Calculated properties

compound & space group & case & functional & cell volume per atom [Å^3/atom] & experiment \\
\hline
WTiSn2S8 & C2/m & - & DFT-r2SCAN & 22.4 & - \\
PO$_{2}$ & P2$_{1}$/c, #14 & - & r²SCAN+rVV10 & 12.3 & - \\
TlSe-type InGaSe2 & I4/mcm & started as P4/ncc & DFT-PBEsol & 24.8 & - \\
ZnTi$_{2}$O$_{4}$ & Cmcm, #63 & - & DFT-PBEsol & 9.7 & - \\
Ba3GeS4 & P4/mmm & - & DFT-r2SCAN & 30.4 & - \\
Y2Ag & P-62m & at 4 GPa & DFT-PBEsol & 24.8 & - \\
C$_{2}$H$_{5}$F$_{6}$N$_{2}$Bi & P2$_{1}$/c, #14 & - & PET-MAD-S 1.6+D3(BJ) (machine-learned potential) & 11.5 & - \\
ZrRhPdCo & Pmmm, #47 & - & PET-OMat-S (machine-learned potential) & 15.1 & - \\
Y$_{3}$Co$_{2}$Sn$_{3}$ & C2/m, #12 & - & DFT-PBEsol & 21.5 & - \\
ZnWO4 & P2/c & - & DFT-PBEsol & 11.0 & volume 11.03 Å³/atom (diffraction) \\
Co4AsP3S4 & Cm & - & PET-MAD-S 1.6 (machine-learned potential) & 13.8 & - \\
trigonal K$_{2}$GeF$_{6}$ & - & (0001)-plane biaxial strain: -1.2% & MACE-MPA-0 (machine-learned potential) & 15.0 & unstrained K2GeF6 (P-3m1): volume 14.13 Å³/atom (diffraction) \\